Ca2PdGe3 (P6/mmm): calculated and measured properties

Debye temperature: calculated: r2SCAN 338 K | expt.: 298 K (calorimetric, specific heat)
Volume: calculated: r2SCAN 21.85 Å³/atom; PBE 22.38 Å³/atom | expt.: 21.82 Å³/atom (diffraction)